vdW-DF2 predicts that double perovskite In$_{2}$MnNiO$_{6}$ has a largest local spin magnetic moment μ$_{spin}$ of 2.768 Bohr magnetons. In experiments on it, the ordered moment is 3 μB (for Mn, 1.5 K, neutron powder diffraction).

rVV10 gives neutral V$_\text{N}$ (site 1 of 2) in GeNO$_{2}$ [#6] (32-atom cell) a total spin moment per cell of 3 Bohr magnetons and a largest local spin magnetic moment μ$_{spin}$ of 2.751 Bohr magnetons.

mTASK predicts that CaMnGe$_{2}$O$_{7}$ [#5] has a largest local spin magnetic moment μ$_{spin}$ of 3.182 Bohr magnetons.

DFT-r2SCAN predicts that Sr$_{2}$PtCd$_{3}$Al$_{4}$ [#115] has a computed E$_{gap}$ of 0.00 eV.

DFT-r2SCAN gives a (010)-oriented YPt$_{2}$In surface [#11] (6.5 Å film) an average nearest-neighbor distance of 2.766 Å, a film thickness (nucleus to nucleus) of 4.426 Å and a shortest interatomic distance of 2.709 Å.

DFT-HSE06 predicts that the (110) surface of W5Ag2 [C2/m] (8.7 Å film) has a work function Φ of 4.58 eV.

DFT-HSE06 gives AuIn$_{3}$ [#59] (remark: doubtful) a density of states N(E) averaged over approximately E$_{F}$ ± 0.2 eV of 0.363 states/eV per atom.

DFT-HSE06 predicts that a (010)-oriented Pb$_{3}$Sn$_{2}$S$_{2}$Te$_{3}$ surface [#8] (8.7 Å film) has a computed E$_{gap}$ of 1.23 eV.